First-principles data

Q: What does HSE06@PBE give for Sn2Ge2SeTe3(0 1 0) (Cm) (slab thickness = 6.5 Å)?
A: The calculated smallest direct gap is 1.147 eV.

Task: estimate the DFT-PBEsol result for platinum digermanide(1 0 0) (Pnnm) (slab thickness = 11.6 Å).
Answer: calculated band gap 0.0 eV
When bulk PtGe2 (Pnnm) is measured, the band gap is 0 eV (metallic, no gap).

Task: estimate the PET-OMat-S (machine-learned potential) result for AlGa3SbAs3 (R3m).
Answer: volume 25 Å³ per atom

Q: What does DFT-PBEsol give for a (100) film of In2NP (about 8 Å thick (on the ordered crystal's own axes))?
A: The ionization potential is 5.3 eV.

Q: What does rVV10 give for an isolated sheet of vanadyl molybdate (P4/n) (layer count 1)?
A: The energy of formation is -2.2 eV per atom.

Task: estimate the PBE0@PBE result for orthorhombic germanium monosulfide.
Answer: calculated band gap 2.6 eV
Experiment gives it a band gap of 1.69 eV (orthorhombic layered, 80 K, optical absorption).

Task: estimate the GLLB-SC result for ordered Mg0.5Zn0.5S(11-20) (R3m) (slab thickness = 5.8 Å).
Answer: calculated band gap 5.2 eV

Task: estimate the DFT-PBEsol result for Ga4Al3InP8 (Pm).
Answer: volume 21 Å³ per atom

Q: What does DFT (LDA) give for a sheet of B2CTe (R3m) (3 layers) (remark: doubtful)?
A: The work function is 4.6 eV.

Task: estimate the PBE0 result for Hg3Zn3Te4Se2 (Cm) (remark: doubtful: it includes the strain energy of another functional's geometry).
Answer: energy of mixing from HgZnSe2 and HgZnTe2 in the P3m1 structure 6.728 meV/atom

Task: estimate the optB88-vdW result for bcc chromium(1 1 0) (slab thickness = 8.0 Å) (remark: doubtful).
Answer: work function 5.1 eV
Measurements on Cr (Im-3m) find a work function of 4.5 eV (in vacuum).

Task: estimate the DFT-PBEsol result for ScTaFe2 (Fm-3m).
Answer: lattice constant a 6.055 Å

Task: estimate the DFT (LDA) result for an Ag-on-Mg substitution (Ag_{Mg}) (site 2 of 2) in Mg4GeSnO8 (P3m1) (1 out of 8).
Answer: substitution energy 6.5 eV

Q: What does SevenNet-0+D3(BJ) (machine-learned potential) give for a neutral Ge-on-Zn antisite in ZnGeN2 (R-3m) (28-atom cell, from the pure elements)?
A: The defect formation energy is 2.4 eV.

Task: estimate the RPBE result for NbSnS4 (P2/m).
Answer: calculated band gap 0.0 eV

Task: estimate the PET-MAD-S 1.6 (machine-learned potential) result for Si4GeC (Pm).
Answer: highest zone-centre vibration of the computed cell 894.4 cm⁻¹